crystal & symmetry & system & theory & remark & result & measured \\
\hline
SnNi$_{2}$Co$_{3}$Sr & P6$_{3}$/mmc, No. 194 & - & GGA-PBE & - & net spin moment 0.64 μB/atom & - \\
KRbO$_{8}$Br$_{2}$ & R3m, No. 160 & - & PBEsol+D3(BJ) & doubtful: it includes the strain energy of another functional's geometry & formation energy -0.39 eV per atom & - \\
ZnPb$_{2}$SeTe$_{2}$ & P3m1, No. 156 & at a pressure of 3 GPa & PET-OMAD-S (machine-learned potential) & - & G$_{Hill}$ 18.35 GPa; isotropic Young's modulus in the Voigt–Reuss–Hill (VRH) scheme 50.11 GPa; single-crystal elastic constant C11 74.18 GPa; single-crystal elastic constant C12 51.40 GPa; single-crystal elastic constant C13 54.83 GPa; single-crystal elastic constant C33 93.60 GPa & - \\
calcite-type vanadium borate & - & non-spin-polarized & GGA-PBE & - & lattice parameter a 4.623 angstrom; lattice parameter c 14.61 angstrom; calculated density 4.043 g/cm³; avg. NN distance r$_{NN}$ 1.517 angstrom & VBO3 (R-3c): a = 4.573, c = 14.32 Å (diffraction) \\
Al4P2AsSb & P-42m & -1.2% uniaxial strain along [110] & MACE-MPA-0 (machine-learned potential) & - & energy difference ΔE with respect to the unstrained lattice 1.088 meV/atom; uniaxial tensile stress (negative in compression) -1.249 GPa & - \\
Sc$_{2}$TeSe & R$\bar{3}$m, No. 166 & - & optB88-vdW & - & average DOS within approximately ±0.2 eV of the Fermi level 0.599 states/eV per atom & - \\
VTi$_{2}$ZrC$_{4}$ & Pmmm, No. 47 & biaxially strained by -1.2% in the (001) plane & GGA-PBE & - & average DOS within approximately ±0.2 eV of the Fermi level 0.315 states/eV per atom; energy difference ΔE with respect to the unstrained lattice 5.169 meV/atom; mean in-plane stress σ$_{∥}$ (positive = tensile) -6.668 GPa & - \\
Bi2FeAlS6 & R3 & - & rSCAN & - & net spin moment 0.50 μB/atom & - \\
platinum & - & - & GGA-PBE & - & single-crystal elastic constant C44 66.77 GPa & C44 76.5 GPa (single crystal, 300 K) \\
In$_{2}$SeS & P$\bar{1}$, No. 2 & - & r2SCAN+D3(BJ) & - & CBM effective mass 0.27 m0 & - \\
GaIn$_{3}$N$_{4}$ & P3m1, No. 156 & - & GFN1-xTB (tight binding) & - & cell volume per atom 16.1 A^3/atom & - \\
SnSi2Ge3 & C222 & - & PET-OMat-S (machine-learned potential) & - & cell volume per atom 24.3 A^3/atom & - \\